Compound & Space group & Case & Method & Remark & Result & measured \\
\hline
CaMnZn2 & P4/nmm & (100) surface, 4.0 Å film & PBEsol & - & work function 2.73 eV & - \\
SnHf2SiO8 & Imm2 & neutral Hf vacancy (site 1 of 2), 24-atom cell & PBE & - & net spin moment of the cell 3.998 μB; largest spin moment on one atom 0.369 μB & - \\
Al2H3P3O9 & P63/m & Cl substituting for O (2-fold site), 1 in 18 & PBE+D3 & - & net spin moment of the cell 1 μB; largest spin moment on one atom 0.569 μB & - \\
CaPd2Si2 & I4/mmm & (100) surface, 6.2 Å film & PBEsol & doubtful & density of states within about 0.2 eV of the Fermi level 0.586 states/eV per atom & - \\
Hf4ZrN5 & C2/m & C substituting for N (site 3 of 3), 1 in 15 & PBE & - & density of states within about 0.4 eV of the Fermi level 0.287 states/eV per atom & - \\
InCu$_{2}$ScO$_{4}$ & P$\bar{3}$m1, #164 & O-site Cl (site 1 of 2), 1 in 16 & r2SCAN & - & lattice constant a 3.314 Å; lattice constant c 11.55 Å; mean distance from the doped site to its nearest neighbour 2.253 Å; change in volume per atom 3.145 % & - \\
Sc4SeTe5 & - & sheet & r2SCAN & - & ionization potential 5.51 eV & - \\
ordered W$_{0.5}$Mo$_{0.5}$Se$_{1.5}$Te$_{0.5}$ & Pmn2$_{1}$, #31 & two-dimensional (2D) nanosheet, 2 layers & optB88-vdW & - & mean electron mass 0.54 electron masses & - \\
Cs$_{2}$GeCS(11$\bar{2}$0) surface & P$\bar{6}$m2, #187 & 7.1 Å film & PBE & - & density of states within about 0.2 eV of the Fermi level 0.890 states/eV per atom & - \\
NiLaBP(100) surface & P4/nmm, #129 & 12.1 Å film & PBE & doubtful: it includes the strain energy of another functional's geometry & surface energy 1.13 J/m² & - \\
ordered AlAs$_{0.5}$P$_{0.25}$Sb$_{0.25}$ & Pm, #6 & - & PBE & - & energy of formation -0.41 eV per atom & - \\
Ta$_{2}$ZrSi$_{6}$(001) surface & C222, #21 & 13.4 Å film & r2SCAN & doubtful: it includes the strain energy of another functional's geometry & surface energy 2.45 J/m² & - \\
BaCdPF & P4/nmm & (100) surface, 8.7 Å film & PBE+D3(BJ) & - & electron affinity 2.46 eV & - \\
Hf2SSe2Te & P3m1 & neutral S-on-Hf antisite (next to 3 Se and 3 Te), 24-atom cell, from the pure elements & MACE-MPA-0 (machine-learned potential) & doubtful: it includes the strain energy of another functional's geometry & defect formation energy 3.72 eV & - \\
CrCo & - & (110) film, about 9 Å thick ({100} on the underlying cubic axes) & LDA & - & density of states within about 0.2 eV of the Fermi level 1.324 states/eV per atom & - \\
Pd$_{8}$PI & P$\bar{4}$, #81 & P-site Te, 1 in 4 & PET-OMat-S (machine-learned potential) & - & substitution energy 1.50 eV & - \\
ordered NiGe$_{0.5}$Si$_{0.5}$(100) surface & Pmn2$_{1}$, #31 & 6.8 Å film & PBEsol & doubtful: it includes the strain energy of another functional's geometry & surface energy 1.88 J/m² & - \\
Bi3SbSeTe5 & Cm & sheet, 2 layers & r2SCAN+D3(BJ) & - & calculated band gap 0.67 eV & - \\
Ta$_{2}$O$_{5}$ & Cmmm, #65 & O-site F (site 3 of 3), under +1.5% of biaxial strain in the (001) plane, 1 in 20 & PBE & - & lattice constant a 3.929 Å; lattice constant b 13.35 Å; lattice constant c 3.870 Å; mean distance from the doped site to its 2 nearest neighbours 2.139 Å; change in volume per atom -0.244 % & - \\
alpha-GeSe & - & two-dimensional (2D) nanosheet, 4 layers & HSE06@PBE & - & ionization potential 5.02 eV & GeSe (orthorhombic (GeS-type, Pnma)): ionisation energy 5.47 eV (photoemission) \\
L10 MnGa & P4/mmm & (101) surface, 8.7 Å film & PBE+rVV10L & doubtful: it includes the strain energy of another functional's geometry & surface energy 1.59 J/m² & - \\
In2GaAlN4 & P3m1 & (11-20) surface, 5.1 Å film & PBE & - & surface energy 1.38 J/m² & - \\
TiSi & - & (001) surface slab, about 10 Å thick, with C for the outermost Si & PBEsol & - & mean distance to the nearest neighbour 2.309 Å; height between the outermost atoms 8.404 Å; distance from a replaced site to the nearest atom of the rest of the film 2.106 Å & - \\
Mo$_{2}$W$_{5}$(100) surface & Fmmm, #69 & 7.9 Å film & r2SCAN & doubtful: it includes the strain energy of another functional's geometry & surface energy 4.09 J/m² & - \\